First-principles data

TaW2Mo2 (R-3m, No. 166), (01-15) surface / DFT (r2SCAN) / surface formation energy: 3.2 J/m2
Er2OsPt (Fm-3m) / DFT (r2SCAN) / modulus of rigidity: 51 GPa / Young's modulus (Y): 137 GPa
Hf5Ru3 (P4/mmm, No. 123) / DFT (r2SCAN) / compression modulus: 171 GPa
KLaSiO4 (Pnma, No. 62) / hybrid DFT (HSE06) / net magnetization: 0.0 μ_B/atom
Cs2TeBrClF4 (P-1) / DFT (r2SCAN) / compression modulus: 10 GPa
SmCoGe2 (Immm, No. 71), (105) surface, treated as non-magnetic / DFT (r2SCAN) / surface formation energy: 1.2 J/m2
fcc Tl / DFT (r2SCAN) / V/N: 30 A^3/atom [observed: Tl (P63/mmc): volume = 28.57 Å³/atom (297 K, diffraction)]
Ga2AlGe3As3O18 (P312) / r2SCAN+rVV10 / formation energy with respect to competing phases: 50 meV/atom